How well do first-principles methods describe NiAs-type RhBi?

Volume
- calculated, DFT-HSE06: 20.58 Å³/atom
- calculated, DFT-r2SCAN: 21.02 Å³/atom
- calculated, CHGNet 0.3.0 (machine-learned potential): 21.53 Å³/atom
- calculated, BEEF-vdW: 22.13 Å³/atom
- calculated, r²SCAN+rVV10: 20.74 Å³/atom
- calculated, DFT (LDA): 20.19 Å³/atom
- calculated, PET-MAD-S 1.6 (machine-learned potential): 21.19 Å³/atom
- calculated, DFT-PBEsol: 20.64 Å³/atom
- calculated, HISS: 20.35 Å³/atom
- calculated, PET-OMAD-S (machine-learned potential): 20.55 Å³/atom
- calculated, WC: 21.3 Å³/atom
- calculated, vdW-DF: 23.1 Å³/atom
- calculated, DFT-PBE: 21.61 Å³/atom
- calculated, MACE-MPA-0 (machine-learned potential): 21.36 Å³/atom
- lab: 20.55 Å³/atom (diffraction)

Lattice constant c
- calculated, DFT-PBE: 5.72 Å
- calculated, DFT-r2SCAN: 5.688 Å
- calculated, DFT-PBEsol: 5.634 Å
- lab: 5.669 Å (NiAs type)
- lab: 5.663 Å (diffraction)
- lab: 5.66 Å (B8)

Band gap
- calculated, r²SCAN+rVV10: 0.00 eV
- calculated, r²SCAN+SOC: 0.00 eV
- calculated, AM05: 0.00 eV
- calculated, DFT-PBEsol: 0.00 eV
- calculated, WC: 0.00 eV
- calculated, DFT-r2SCAN: 0.00 eV
- calculated, DFT-PBE: 0.00 eV
- calculated, DFT-HSE06: 0.00 eV
- calculated, PBEsol+DMFT: 0.00 eV
- calculated, DFT (LDA): 0.00 eV
- calculated, PBEsol+SOC: 0.00 eV
- calculated, PW91: 0.00 eV
- calculated, LDA+SOC: 0.00 eV
- calculated, HISS: 0.00 eV
- lab: 0 eV (B8_1, a metal, no gap)

Density
- calculated, r²SCAN+rVV10: 12.49 g/cm³
- calculated, DFT-PBEsol: 12.55 g/cm³
- calculated, DFT-r2SCAN: 12.32 g/cm³
- calculated, DFT-PBE: 11.98 g/cm³
- lab: 12.65 g/cm³ (pycnometric)
- lab: 12.5 g/cm³ (powder, 293 K, annealed at 250 C, immersion in CCl4)

Lattice constant a
- calculated, DFT-r2SCAN: 4.131 Å
- calculated, DFT-PBEsol: 4.114 Å
- calculated, DFT-PBE: 4.177 Å
- lab: 4.092 Å (295 K, powder X-ray diffraction)
- lab: 4.075 Å (NiAs type)
- lab: 4.094 Å (B8_1 (NiAs type))

Superconducting temperature
- calculated, PBEsol+SOC: 4.3 K
- calculated, PBEsol+SOC, by Allen and Dynes formula: 4.9 K
- calculated, PBEsol+SOC, by McMillan's formula: 4.7 K
- lab: 2.06 K (B8_1)
- lab: 2.1 K
- lab: 2 K (NiAs type)